Calculated properties

* NbO2 [Pa-3]: SevenNet-l3i5 (machine-learned potential) atomic volume 11.2 A^3/atom [lab value: NbO2 (I41/a): volume 11.72 Å³/atom (diffraction)]
* tetragonal Sr₄Sb₂O [I4/mmm], on the lattice of Ca4Sb2O: PBEsol directionally averaged hole effective mass (harmonic mean) 0.233 m_0
* Al₂BN₃, two-dimensional crystal: r2SCAN electron affinity χ 1.76 eV
* monoclinic Hf₅N₅O₂ [C2/m], -0.5% uniaxial strain along [010]: r2SCAN atomic volume 11.5 A^3/atom
* rhombohedral TiNb [R3̄m], at 2.5 GPa: PBE DOS near E_F (about ±0.2 eV) 1.606 states/eV per atom, average electron speed at the Fermi level 3.987 10⁵ m/s
* rhombohedral TaVSi₂ [R3̄m]: PBE atomic volume 15.8 A^3/atom
* silicon-III, +3% biaxial strain in the (001) plane, other dimensions held: PBE ⟨d_NN⟩ 2.353 Å, minimum first-shell coordination distance d_min of Si 2.353 Å, maximum first-shell bond length around silicon 2.461 Å
* trigonal ordered CdSe₀.₅Te₀.₅ [P3m1]: SevenNet-0 (machine-learned potential) incompressibility 36 GPa
* rhombohedral NbMo [R3̄m]: RPBE formation energy from the elements 0.25 eV/atom
* In6Sb5N [P31m], -1.2% biaxial strain in the (0001) plane: rev-vdW-DF2 DOS near E_F (about ±0.4 eV) 0.108 states/eV per atom
* orthorhombic AlB₃N₄ [Imm2]: PET-MAD-S 1.6+D3(BJ) (machine-learned potential) (remark: without LO-TO splitting) highest phonon wavenumber at q = 0 (without LO–TO splitting) 1548 cm-1
* monoclinic Zr₂N₂O [Cc], on the lattice of Ti2N2O: PBE (remark: doubtful) electron effective mass 0.77 m_0